DFT results

formula & symmetry & method & remark & result & experiment \\
\hline
KYO2 & P63/mmc & r²SCAN shifted to the HSE06 gap & - & absorption threshold for vertical transitions at α = 1 μm⁻¹ 5.77 eV; calculated optical absorption onset relative to E$_g$ 0.03 eV; absorption threshold for vertical transitions at α = 10 μm⁻¹ 5.91 eV; direct-transition absorption coefficient α(589 nm) 0.00 per μm; photovoltaic efficiency limit of a 0.5 μm film from direct optical transitions 0.0 % & - \\
RhTeCl & C2/m, no. 12 & r²SCAN + spin-orbit coupling & - & r2SCAN+SOC band gap 0.90 eV & band gap 0.7 eV (295 K, transmission EELS excitation onset) \\
Ga$_3$Y$_5$ & C2/m, no. 12 & r2SCAN meta-GGA & - & maximum ρλ over the transport axes 80.0 ×10⁻¹⁶ Ω m²; spin polarisation of the current 2 % & - \\
BiCoSc$_4$ & C2/c, no. 15 & r2SCAN meta-GGA & - & V$_{zz}$ at the Co nucleus -2.43 ×10²¹ V/m²; electric field gradient asymmetry η at the cobalt nucleus 0.78; Co NQCC (absolute value) 24.7 MHz; highest-frequency Co NQR line 4.95 MHz; V$_{zz}$ at the Bi nucleus 27.3 ×10²¹ V/m²; electric field gradient asymmetry η at the bismuth nucleus 0.23 & - \\
CaInGa & C2/m & r2SCAN meta-GGA & - & closest Ga–Ga contact distance 2.60 Å; minimum indium–gallium bond distance d$_{min}$ 2.77 Å; minimum calcium–gallium bond distance d$_{min}$ 3.22 Å & - \\
Rh$_2$Sc$_7$S$_2$ & Imm2, no. 44 & r2SCAN meta-GGA & - & minimum scandium–rhodium bond distance d$_{min}$ 2.58 Å; minimum scandium–sulfur bond distance d$_{min}$ 2.67 Å & - \\
ZrTaRu2Si2 & Pm & r2SCAN meta-GGA & - & avg. Bader charge (Zr) 1.65 e; avg. Bader charge (Ta) 1.31 e; avg. Bader charge (Ru) -0.93 e; avg. Bader charge (Si) -0.55 e & - \\
NbTa$_2$Te$_4$Se$_2$ & P3m1, no. 156 & r²SCAN+rVV10 & - & 5p orbital population per Te atom (occupied states) 4.2; occupied Te 5p band centre relative to E$_F$ -2.83 eV; 4p orbital population per Se atom (occupied states) 4.4; occupied Se 4p band centre relative to E$_F$ -3.10 eV & - \\
Tl$_3$RbCs$_2$Cl$_6$ & C2/m, no. 12 & r²SCAN+rVV10 & - & calculated spin-orbit-corrected direct band-gap energy 3.70 eV & - \\
AgPdMg$_2$ & Fm$\bar{3}$m, no. 225 & r2SCAN meta-GGA & - & 450 nm reflectance 60 %; 550 nm reflectance 64 %; 633 nm reflectance 89 %; 650 nm reflectance 91 % & - \\
NpTb$_2$N$_4$ & Pbam, no. 55 & r2SCAN meta-GGA & 4f levels left out & calculated bandgap 1.0 eV & - \\
UKBr$_5$ & C2/c, no. 15 & r²SCAN+U & - & 3p orbital population per K atom (occupied states) 6.0; barycentre of the filled part of the K 3p band referenced to the valence band edge E$_v$ -12.56 eV; 6d orbital population per U atom (occupied states) 2.2; 5f orbital population per U atom (occupied states) 2.8; barycentre of the filled part of the U 5f band referenced to the valence band edge E$_v$ -0.58 eV; 4p orbital population per Br atom (occupied states) 5.3 & - \\
Zn$_2$Ir$_2$FeMnTa$_2$ & P$\bar{4}$m2, no. 115 & r2SCAN meta-GGA & - & fractional change in magnetic moment per fractional change in volume 1.20; bulk modulus of elasticity 197 GPa & - \\
Eu2Sn2O7 & Fd-3m & r2SCAN meta-GGA & - & band gap pressure coefficient 5.2 meV/GPa; calculated V(dE_g/dV) -0.91 eV; calculated direct-gap volume deformation potential a$_V$ -0.91 eV; fractional change in magnetic moment per fractional change in volume 0.17; bulk modulus of elasticity 175 GPa & - \\
Ca$_5$Ge$_3$ & I4/mcm, no. 140 & r2SCAN meta-GGA & - & 4s orbital population per Ge atom (occupied states) 1.7; occupied Ge 4s band centre relative to E$_F$ -7.58 eV; 4p orbital population per Ge atom (occupied states) 4.2; occupied Ge 4p band centre relative to E$_F$ -1.34 eV & - \\
Mn2SiO5 & Pnnm & r²SCAN+U & - & V$_{zz}$ at the Si nucleus 2.79 ×10²¹ V/m²; electric field gradient asymmetry η at the silicon nucleus 0.74 & - \\
Al$_4$Au$_3$AgCa$_2$ & P$\bar{4}$m2, no. 115 & r2SCAN meta-GGA & - & minimum gold–aluminum bond distance d$_{min}$ 2.51 Å; minimum silver–aluminum bond distance d$_{min}$ 2.59 Å; minimum calcium–gold bond distance d$_{min}$ 3.31 Å & - \\
Zn$_3$Li$_4$RbF$_{12}$ & Im$\bar{3}$, no. 204 & r2SCAN meta-GGA & - & Zn local moment 0.11 μB; F local moment 0.06 μB & - \\
PdMg$_6$Li$_2$ & P$\bar{3}$m1, no. 164 & r2SCAN meta-GGA & - & imaginary part of the dielectric constant due to interband transitions at 0.5 eV 76; imaginary part of the dielectric constant due to interband transitions at 0.75 eV 22; imaginary part of the dielectric constant due to interband transitions at 1 eV 13; imaginary part of the dielectric constant due to interband transitions at 1.25 eV 15; imaginary part of the dielectric constant due to interband transitions at 1.5 eV 20; imaginary part of the dielectric constant due to interband transitions at 2 eV 17 & - \\
C$_{12}$H$_{14}$Br$_2$SiZr & C2/c, no. 15 & r²SCAN+rVV10 & - & volume per atom 11 Å³ per atom & - \\
IrNiY$_3$ & C2/m, no. 12 & r2SCAN meta-GGA & - & 4d orbital population per Y atom (occupied states) 2.0; occupied Y 4d band centre relative to E$_F$ -2.06 eV; 3d orbital population per Ni atom (occupied states) 8.9; occupied Ni 3d band centre relative to E$_F$ -1.83 eV; 5d orbital population per Ir atom (occupied states) 8.2; occupied Ir 5d band centre relative to E$_F$ -2.78 eV & - \\
ZrSiTe4 & Cmc21 & r²SCAN+rVV10 & - & electron effective mass 0.47 m0 & - \\
BaPt5Sn3 & Cmcm & r2SCAN meta-GGA & - & 5p orbital population per Ba atom (occupied states) 6.0; occupied Ba 5p band centre relative to E$_F$ -13.68 eV; 5d orbital population per Pt atom (occupied states) 9.1; occupied Pt 5d band centre relative to E$_F$ -3.20 eV; 5s orbital population per Sn atom (occupied states) 1.5; occupied Sn 5s band centre relative to E$_F$ -8.05 eV & - \\
Pd$_3$S$_8$ & R$\bar{3}$, no. 148 & r2SCAN meta-GGA & - & G 21.0 GPa; tensile modulus 57.5 GPa; Poisson coefficient 0.37; density 4.74 g/cm^3; bulk modulus of elasticity 75.6 GPa; universal elastic anisotropy index 1.4 & - \\
AgRhMg$_5$ & P4/mmm, no. 123 & r2SCAN meta-GGA & - & minimum magnesium–rhodium bond distance d$_{min}$ 2.69 Å; closest Mg–Mg contact distance 2.81 Å; minimum magnesium–silver bond distance d$_{min}$ 2.95 Å & - \\
C$_9$H$_{13}$NOS$_2$ & P2$_1$/m, no. 11 & r²SCAN+rVV10 & - & V$_{zz}$ at the O nucleus -15.4 ×10²¹ V/m²; electric field gradient asymmetry η at the oxygen nucleus 0.06; O NQCC (absolute value) 9.56 MHz; highest-frequency O NQR line 2.87 MHz; V$_{zz}$ at the N nucleus -5.76 ×10²¹ V/m²; electric field gradient asymmetry η at the nitrogen nucleus 0.20 & - \\
AlPtLa$_2$ & Amm2, no. 38 & r2SCAN meta-GGA & - & plasma frequency 2.96 eV; square root of the mean-square Fermi velocity 3.02 ×10⁵ m/s; interconnect figure of merit ρλ 19.0 ×10⁻¹⁶ Ω m²; minimum plasma energy ħω_p 2.48 eV; maximum plasma frequency 3.36 eV; best-axis ρλ 15.8 ×10⁻¹⁶ Ω m² & - \\
Zn$_4$Cu$_3$MgLa$_2$ & P$\bar{4}$m2, no. 115 & r2SCAN meta-GGA & - & plasma frequency 4.98 eV; square root of the mean-square Fermi velocity 5.21 ×10⁵ m/s; interconnect figure of merit ρλ 10.8 ×10⁻¹⁶ Ω m²; minimum plasma energy ħω_p 4.32 eV; maximum plasma frequency 5.27 eV; best-axis ρλ 9.44 ×10⁻¹⁶ Ω m² & - \\
InCuHf$_4$ & P4/mmm, no. 123 & r2SCAN meta-GGA & - & 450 nm reflectance 54 %; 550 nm reflectance 55 %; 633 nm reflectance 53 %; 650 nm reflectance 52 % & - \\
Au12In3Ga & P4/mmm & r2SCAN meta-GGA & - & Au-5d N(E$_F$) per eV per Au atom 0.10; In-5s N(E$_F$) per eV per In atom 0.13; In-5p N(E$_F$) per eV per In atom 0.43; Ga-4s N(E$_F$) per eV per Ga atom 0.18; Ga-4p N(E$_F$) per eV per Ga atom 0.49 & - \\
Pt$_{12}$CaB$_6$ & R$\bar{3}$m, no. 166 & r2SCAN meta-GGA & - & 450 nm reflectance 48 %; 550 nm reflectance 52 %; 633 nm reflectance 52 %; 650 nm reflectance 52 % & - \\
SnSi$_2$Te$_6$ & C2/c, no. 15 & r²SCAN+rVV10 & - & energy separation ΔE to the next valence band 0.18 eV & - \\